[DFT-r2SCAN] Sr2ZnUO6 [P2_1/c]: density = 6.89 g/cm³, energy above competing phases = 35 meV/atom, cohesive energy = 5.77 eV/atom
[RPBE] TaPd8Cu6 [P-31m], (0001)-oriented surface, slab: large: adsorption energy of O by RPBE = 1.78 eV, adsorption energy of OH by RPBE = 1.10 eV, adsorption energy of O less that of OH by RPBE = 0.69 eV
[DFT-HSE06] Pb15CrS32 [I4] (remark: the magnetic order is undecided): net moment = 0.08 μB/atom
[DFT-r2SCAN] Co3Au2Al4 [I4/mmm], (0 0 1)-oriented surface, slab: large: adsorption energy of F by r2SCAN = 0.76 eV
[DFT-r2SCAN] Cu3AsS4 [P-43m]: volume = 18.2 Å³/atom; vs experiment: Cu3AsS4 (Pmn21): volume = 18.27 Å³/atom (diffraction)
[RPBE] Pd4TlSb12 [Im-3], (1 1 0)-oriented surface, slab: large: adsorption energy of OH by RPBE = 0.19 eV
[DFT-r2SCAN] MnFe4Co6Si [C2/m]: energy of formation = -0.29 eV/atom
[r²SCAN+rVV10] Tl2LaCl5 [Pnma]: energy of formation = -2.06 eV/atom
[DFT-r2SCAN] Ta6CN2 [P-31m]: density = 15.46 g/cm³, energy above competing phases = 21 meV/atom, cohesive energy = 8.12 eV/atom, states at Fermi level = 0.30 per eV per atom
[DFT-r2SCAN] TaNi5PtTe2 [C2/m]: net moment = 0.00 μB/atom
[DFT-r2SCAN] Hf2Ni [I4/mcm], (3 1 2)-oriented surface, spin-unpolarized: surface energy = 2.07 J/m2
[r²SCAN+U] Y6GeV5O24 [P-1]: energy of formation = -3.10 eV/atom
[r²SCAN+U] PbCu6MnW8O32 [P1]: density = 7.80 g/cm³
[DFT-r2SCAN] RuOsP [Pnma], (0 0 1)-oriented surface: surface energy = 1.86 J/m2
[DFT-r2SCAN] SiC (silicon carbide) [Cmc2_1]: electronic permittivity by r2SCAN = 6.41; vs experiment: SiC (phase not stated): electronic permittivity = 6.6
[r²SCAN+rVV10] CaIn2As2 [P63/mmc]: energy of formation = -0.77 eV/atom
[r²SCAN+D4] Ta3S [P4/nmm]: volume = 17.4 Å³/atom
[DFT-r2SCAN] Zr9C6As4 [R-3m], (0001)-oriented surface: surface energy = 0.43 J/m2
[r²SCAN+rVV10] Rb2Sc2Te3S [R3m]: density = 4.53 g/cm³, energy above competing phases = 35 meV/atom, cohesive energy = 4.16 eV/atom
[r²SCAN+rVV10] HgSb2O6 [P-31m], (0001)-oriented surface (remark: may be polar): surface energy = 1.48 J/m2
[DFT-r2SCAN] Cu2CdO4 [P2/c]: density = 5.84 g/cm³, energy above competing phases = 104 meV/atom, cohesive energy = 3.66 eV/atom
[DFT-r2SCAN] LiAgAl6 [Fm-3m], (1 1 0)-oriented surface: work function = 3.99 eV
[HSE06+D3] (NH4)2W3(S2)6S [P31m]: calculated band gap = 2.66 eV
[DFT (LDA)] In2Ti8N7 [P-6m2]: net moment = 0.00 μB/atom